## C₁₀H₁₀Br₄N₂Zn (P2₁/c, No. 14), keeping the C₁₀H₁₀Cl₄N₂Zn lattice
rVV10 results
remark: doubtful
harmonic mean of the directional hole effective masses: 3.320 mₑ

## CsHF2 (P63/mmc)
hybrid DFT (HSE06) results
incompressibility: 16 GPa

## UFe₄Al (F-43m, No. 216)
rMS-RPBEl results
remark: doubtful
density of states within about 0.2 eV of the Fermi energy: 1.816 states/eV per atom
spin polarization near EF: -63.43 %
largest local magnetic moment (spin contribution): 1.923 Bohr magnetons

## CH7P7O4 (Pc), -1% biaxial strain in the (100) plane
HISS results
computed lowest direct bandgap: 2.714 eV

## U₂OsC₂ (I4/mmm, No. 139), +3.6% equibiaxial strain in (001), other strain components zero
DFT (r2SCAN) results
remark: doubtful
energy relative to the unstrained structure: 48.14 meV per atom
mean in-plane normal stress in the tension-positive convention: 12.47 GPa

## ordered In₀.₄Ga₀.₆As (Cm, No. 8)
PET-OMat-S (machine-learned potential) results
wavenumber of the lowest-lying optical phonon at the Brillouin zone centre (negative if imaginary): 46.91 cm⁻¹

## Hg5Se4Te (P3m1)
DFT (r2SCAN) results
length of lattice vector a: 4.435 Å
unit-cell parameter c: 36.28 Å
D_calc: 7.773 g/cc
mean nearest-neighbour (NN) spacing: 2.697 Å
minimum distance from Te to its nearest neighbors: 2.796 Å
maximum distance from Te to its first-shell neighbors: 2.856 Å

## La₂STeH₂ (P-3m1, No. 164), uniaxially strained by +3% along [1-100]
DFT (PBEsol) results
electron effective mass: 0.32 mₑ

## ZnRhTe (F-43m)
SOGGA results
remark: without LO-TO splitting
highest optical phonon frequency at Γ: 176 cm⁻¹

## Y₂RuNiGe₄ (Amm2, No. 38)
vdW-DF2 results
density of states within about 0.2 eV of the Fermi energy: 0.637 states/eV per atom

## γ-tellurium(IV) oxide, uniaxially strained by +2% along [001]
DSH+SOC results
computed lowest direct bandgap: 5.503 eV
optical transition energy (median): 8.946 eV
measured: unstrained TeO2 (alpha-TeO2 (paratellurite), P41212): smallest direct gap = 3.79 eV (powder, diffuse reflectance spectroscopy)

## TiTa₅Al₂ (P-4m2, No. 115)
DFT (PBEsol) results
E_f: -0.13 eV/atom

## Y2Se3 (P-3m1), +2.25% shear strain between [1-100] and [0001]
G0W0+BSE results
optical transition energy (median): 4.803 eV

## Ag₄Cd₂SiGeS₈ (Pm, No. 6), biaxial ε∥ = -1%, (001) plane
DFT (r2SCAN) results
harmonic mean of the directional hole effective masses: 0.974 mₑ
energy relative to the unstrained structure: 1.032 meV per atom
mean in-plane normal stress in the tension-positive convention: -0.689 GPa

## copper silver sulfide (Cmcm, No. 63), biaxial ε∥ = -2%, (001) plane
hybrid DFT (HSE06) results
computed lowest direct bandgap: 0.738 eV
measured: unstrained AgCuS (room-temperature orthorhombic (beta), Cmc21): band gap = 1.25 eV (powder, 300 K, diffuse reflectance)

## ScGaAlN₃ (P3m1, No. 156)
hybrid DFT (HSE06) results
computed lowest direct bandgap: 3.240 eV

## beta-cristobalite SiO2 (I-42d)
SG4 results
volume per atom: 15.5 Å³ per atom
measured: SiO2 (P3221): volume = 12.56 Å³/atom (diffraction)

## YReNi₄ (F-43m, No. 216)
DFT-LDA results
density of states within about 0.2 eV of the Fermi energy: 1.474 states/eV per atom
spin polarization near EF: 1.97 %
largest local magnetic moment (spin contribution): 1.005 Bohr magnetons

## KSnAs (P63mc), +2% biaxial strain in the (10-10) plane, other dimensions held
DFT (PBEsol) results
harmonic mean of the directional hole effective masses: 0.329 mₑ
energy relative to the unstrained structure: 4.624 meV per atom
mean in-plane normal stress in the tension-positive convention: 1.167 GPa

## BiSbS₄ (P-1, No. 2)
rev-vdW-DF2 results
energy difference ΔE with respect to the Cm ordered configuration: 3.763 meV per atom

## TaW₄Cr₄ (I4/mmm, No. 139), biaxial ε∥ = +2%, (001) plane
HSEsol results
volume per atom: 14.2 Å³ per atom

## CoNi₂Ga (P4/mmm, No. 123)
DFT-LDA results
remark: without LO-TO splitting
highest optical phonon frequency at Γ: 296 cm⁻¹

## Ru₂CoNi₂Al₃ (R3m, No. 160), uniaxially strained by +2% along [1-100]
hybrid DFT (HSE06) results
remark: doubtful: the cells may be in different spin or electronic states, so their differences needn't come from the stated change
magnetization M: 0.42 μB/atom

## Mn₂FePd₉ (P-3m1, No. 164), keeping the Mn₂FeNi₉ lattice
HISS results
magnetization M: 1.21 μB/atom

## Ta₂RuAl₃ (P6₃/mmc, No. 194)
DFT (r2SCAN) results
E_f: -0.50 eV/atom

## Cu2CdSnS4 (Aem2)
DFT (PBEsol) results
E_f: -0.38 eV/atom

## NbVBr₆ (Fm-3m, No. 225), P = 3 GPa
DFT-LDA results
magnetization M: 0.24 μB/atom

## WNiP (P-62m, No. 189), uniaxially strained by -1.2% along [0001]
mBEEF results
density of states within about 0.2 eV of the Fermi energy: 0.677 states/eV per atom

## AgCuHgGeSe4 (Ama2)
mBEEF results
density of states within about 0.4 eV of the Fermi energy: 0.395 states/eV per atom

## CH₄N₂O (P2₁2₁2, No. 18)
HSE12s+SOC results
computed band gap: 7.01 eV

## HfSn₃Se₈, isolated sheet
hybrid DFT (HSE06) results
computed band gap: 0.63 eV

## NiSn₂Bi (P2₁/m, No. 11)
DFT (PBEsol) results
density of states within about 0.2 eV of the Fermi energy: 0.553 states/eV per atom